CaCu₂Si₂ in #139
functional: LDA
density of states within about 0.2 eV of the Fermi level: 0.295 states/eV per atom

B2 RuAl, +1.6% uniaxial deformation along [110]
functional: LDA
density of states within about 0.2 eV of the Fermi level: 0.761 states/eV per atom
mean Fermi velocity: 5.732 10⁵ m/s
Drude plasma energy (mean over directions): 7.935 eV
resistivity times mean free path, ρλ (mean over directions): 5.497 10⁻¹⁶ Ω m²
energy relative to the unstrained cell: 3.265 meV/atom
uniaxial stress, positive in tension: 4.862 GPa

NiCu₂Zn in #123
functional: LDA (VWN)
density of states within about 0.2 eV of the Fermi level: 0.274 states/eV per atom
mean Fermi velocity: 6.672 10⁵ m/s

LaAg₃B₂ in #191
functional: GGA-PBEsol
density of states within about 0.2 eV of the Fermi level: 0.469 states/eV per atom
shear modulus (Hill average): 55.86 GPa
Young's modulus (Hill average): 146.5 GPa
elastic constant C11: 193.8 GPa
elastic constant C12: 89.18 GPa
elastic constant C13: 106.5 GPa

Rh₂CuAl in #123
functional: GGA-PBEsol
density of states within about 0.2 eV of the Fermi level: 1.018 states/eV per atom
mean Fermi velocity: 2.676 10⁵ m/s
shear modulus (Hill average): 88.85 GPa
Young's modulus (Hill average): 234.7 GPa
elastic constant C11: 371.2 GPa
elastic constant C12: 102.5 GPa

NaZnSb in #129
functional: GGA-PBEsol
density of states within about 0.2 eV of the Fermi level: 0.106 states/eV per atom
Drude plasma energy (mean over directions): 1.758 eV
Drude plasma energy (in the basal plane): 2.120 eV
Drude plasma energy (along c): 0.525 eV
resistivity times mean free path, ρλ (mean over directions): 85.44 10⁻¹⁶ Ω m²
resistivity times mean free path, ρλ (in the basal plane): 61.40 10⁻¹⁶ Ω m²

nickeline (NiAs) in P63/mmc, +2% biaxial strain in the (11-20) plane
functional: GGA-PBE
density of states within about 0.2 eV of the Fermi level: 0.573 states/eV per atom
mean Fermi velocity: 5.802 10⁵ m/s
energy relative to the unstrained cell: 5.890 meV/atom
mean in-plane stress, positive in tension: 3.130 GPa

Ru₅Ir in #155
functional: r²SCAN
density of states within about 0.2 eV of the Fermi level: 0.811 states/eV per atom
Drude plasma energy (mean over directions): 8.029 eV
Drude plasma energy (in the basal plane): 7.700 eV
Drude plasma energy (along c): 8.650 eV
resistivity times mean free path, ρλ (mean over directions): 5.311 10⁻¹⁶ Ω m²
resistivity times mean free path, ρλ (in the basal plane): 5.942 10⁻¹⁶ Ω m²

hcp Cd
functional: GGA-PBEsol
density of states within about 0.2 eV of the Fermi level: 0.231 states/eV per atom
mean Fermi velocity: 13.44 10⁵ m/s
Drude plasma energy (mean over directions): 8.002 eV
Drude plasma energy (in the basal plane): 7.626 eV
Drude plasma energy (along c): 8.707 eV
resistivity times mean free path, ρλ (mean over directions): 11.87 10⁻¹⁶ Ω m²

rock-salt SnSb in Fm-3m
functional: r²SCAN
density of states within about 0.2 eV of the Fermi level: 0.380 states/eV per atom
mean Fermi velocity: 14.55 10⁵ m/s

LaB₆ in #221
functional: GGA-PBEsol
density of states within about 0.2 eV of the Fermi level: 0.128 states/eV per atom
shear modulus (Hill average): 134.1 GPa
Young's modulus (Hill average): 322.5 GPa
elastic constant C11: 489.5 GPa
elastic constant C12: 26.37 GPa
elastic constant C44: 91.46 GPa
measured: Young's modulus = 479 GPa (CaB6 type), C11 = 453.3 GPa (single crystal, 300 K, sound velocity), C12 = 18.2 GPa (single crystal, 300 K, sound velocity), C44 = 84 GPa (single crystal, 200 K, ultrasonic)

TaW3 in P4/mmm
functional: PBE+SOC
density of states within about 0.2 eV of the Fermi level: 0.368 states/eV per atom
mean Fermi velocity: 7.740 10⁵ m/s

ZrAg in #129, lattice fixed to that of TiAg
functional: revPBE
density of states within about 0.2 eV of the Fermi level: 0.560 states/eV per atom
mean Fermi velocity: 4.199 10⁵ m/s

Be in #194, biaxial ε_∥ = -1.5%, (10-10) plane
functional: GGA-PBEsol
density of states within about 0.2 eV of the Fermi level: 0.060 states/eV per atom
Drude plasma energy (mean over directions): 5.774 eV
resistivity times mean free path, ρλ (mean over directions): 18.70 10⁻¹⁶ Ω m²
energy relative to the unstrained cell: 3.979 meV/atom
mean in-plane stress, positive in tension: -5.457 GPa

BaAlSi in P-6m2
functional: r²SCAN
density of states within about 0.2 eV of the Fermi level: 0.477 states/eV per atom
mean Fermi velocity: 4.734 10⁵ m/s
shear modulus (Hill average): 40.34 GPa
Young's modulus (Hill average): 95.93 GPa
elastic constant C11: 121.8 GPa
elastic constant C12: 31.47 GPa

LaCu₂ in #191
functional: GGA-PBE
density of states within about 0.2 eV of the Fermi level: 0.609 states/eV per atom
mean Fermi velocity: 5.427 10⁵ m/s

ScAg₂Mg in #225
functional: LDA
density of states within about 0.2 eV of the Fermi level: 0.648 states/eV per atom
mean Fermi velocity: 5.298 10⁵ m/s

TiW₂ in #139
functional: WC
density of states within about 0.2 eV of the Fermi level: 0.934 states/eV per atom
mean Fermi velocity: 4.470 10⁵ m/s

D022 TiAl₃
functional: GGA-PBEsol
density of states within about 0.2 eV of the Fermi level: 0.437 states/eV per atom
mean Fermi velocity: 4.590 10⁵ m/s
shear modulus (Hill average): 92.14 GPa
Young's modulus (Hill average): 216.7 GPa
elastic constant C11: 201.6 GPa
elastic constant C12: 89.09 GPa
measured: shear modulus = 93 GPa (tI8, polycrystal, average of single-crystal constants), Young's modulus = 215 GPa, C11 = 217.7 GPa (tetragonal, single crystal), C12 = 57.7 GPa (tetragonal, single crystal)

omega-phase Ti
functional: r²SCAN
density of states within about 0.2 eV of the Fermi level: 0.808 states/eV per atom
mean Fermi velocity: 2.160 10⁵ m/s
Drude plasma energy (mean over directions): 2.754 eV
Drude plasma energy (in the basal plane): 2.727 eV
Drude plasma energy (along c): 2.808 eV
resistivity times mean free path, ρλ (mean over directions): 19.21 10⁻¹⁶ Ω m²
measured: Ti (P63/mmc): plasma energy = 2.52 eV (Drude fit by eye to infrared optical constants)

Ti₂AlC MAX phase, biaxial ε_∥ = +1%, (0001) plane
functional: GGA-PBEsol
density of states within about 0.2 eV of the Fermi level: 0.331 states/eV per atom
energy relative to the unstrained cell: 2.960 meV/atom
mean in-plane stress, positive in tension: 3.440 GPa

IrSe₂ in #136
functional: LDA
density of states within about 0.2 eV of the Fermi level: 1.082 states/eV per atom

AuCu3-type YIn₃ in #221, biaxial ε_∥ = +1%, (001) plane
functional: PBE+SOC
density of states within about 0.2 eV of the Fermi level: 0.451 states/eV per atom
mean Fermi velocity: 6.989 10⁵ m/s

Al, biaxial ε_∥ = +1.5%, (001) plane
functional: GGA-PBE
density of states within about 0.2 eV of the Fermi level: 0.392 states/eV per atom
mean Fermi velocity: 14.95 10⁵ m/s
Drude plasma energy (mean over directions): 12.46 eV
Drude plasma energy (in the basal plane): 12.55 eV
Drude plasma energy (along c): 12.29 eV
resistivity times mean free path, ρλ (mean over directions): 5.061 10⁻¹⁶ Ω m²
measured: unstrained Al (Fm-3m): plasma energy = 14.9 eV, plasma energy = 15.2 eV (from fit of measured dielectric function to free-electron model, optical), product of resistivity and mean free path = 7.6 10⁻¹⁶ Ω m² (single crystal, by Fuchs' model, residual resistivity against thickness); unstrained Al (fcc, Fm-3m): plasma energy = 14.75 eV (optical)